Computed values

When Hg2SSe in P3m1 is calculated with Stillinger-Weber (force field), the atomic volume is 27 Å3/atom.

When In2Ge2O7 in Fd-3m (at 6 GPa) is calculated with HSE06@PBE, the calculated minimum direct band gap is 3.338 eV. In the lab, In2Ge2O7 (C2/m) at ambient pressure shows a band gap of 4.43 eV.

We ran HSE06@PBE on monoclinic CdZn₃Te₄ in Pm, no. 6 and found that its calculated E_gap is 1.9 eV.

We ran DFT-PBE on rhombohedral ZrSi₅N₈ in R3̄m, no. 166 and found that its directional harmonic mean hole mass ⟨1/m_h*⟩⁻¹ is 0.618 m₀.

When tetragonal Be₂V₂GeO₇ in P4̄2₁m, no. 113 is calculated with DFT-r2SCAN, the net spin moment is 0.0 μB per atom.

When trigonal MgCd₃Sn₄O₈ in P3m1, no. 156 is calculated with DFT-PBEsol, the E_f is -1.3 eV atom⁻¹.

We ran PBE+D3(BJ) on monoclinic HgPBr in Cm, no. 8 (+1.5% biaxial strain in the (001) plane) and found that its longest Hg bond length in the first coordination shell is 2.588 angstrom and its (001) out-of-plane strain is -0.565 %.

When cerussite (PbCO₃) in Pnma, no. 62 (+2% biaxial strain in the (001) plane, other dimensions held) is calculated with DFT-PBE, the strain energy per atom is 3.061 meV/atom and the half-trace of the in-plane stress tensor (compression negative) is 2.013 GPa.

We ran DFT-PBEsol on tetragonal Sr₂PbTiO₆ in I4/m, no. 87 (remark: without LO-TO splitting) and found that its highest-frequency Γ mode without LO–TO splitting is 732 1/cm.

When trigonal Fe₃Mn₆GeSi₂ in P3̄m1, no. 164 (-0.75% biaxial strain in the (0001) plane) is calculated with DFT-PBEsol, the (0001) out-of-plane strain is 0.430 %.

When trigonal Pb₂V₂Te₅ in P3̄m1, no. 164 is calculated with DFT (LDA), the calculated E_gap is 0.0 eV.

We ran DFT-PBE on monoclinic Ag₄CuInSn₂ in Pm, no. 6 (-3% biaxial strain in the (010) plane, other dimensions held) and found that its mean density of states in a window of roughly ±0.2 eV centred on E_F is 0.305 states/eV per atom and its half-trace of the in-plane stress tensor (compression negative) is -4.975 GPa.

When Ga2AlB3N6 in P3m1 is calculated with PET-OMat-S (machine-learned potential) (remark: without LO-TO splitting), the highest-frequency Γ mode without LO–TO splitting is 1162 1/cm.

When orthorhombic YScAl₂N₄ in Pmm2, no. 25 (-2.25% biaxial strain in the (100) plane) is calculated with PET-OMAD-S (machine-learned potential), the strain energy per atom is 17.38 meV/atom and the half-trace of the in-plane stress tensor (compression negative) is -11.80 GPa.

We ran DFT (LDA) on hexagonal InTe in P6₃/mmc, no. 194 and found that its bulk modulus B is 28 GPa. In experiments on InTe (I4/mcm), the bulk modulus is 28.7 GPa (high-pressure diffraction).

When C15 HfW2 in Fd-3m is calculated with DFT-PBEsol, the atomic volume is 18 Å3/atom. In experiments on it, the volume is 18.08 Å³/atom (diffraction).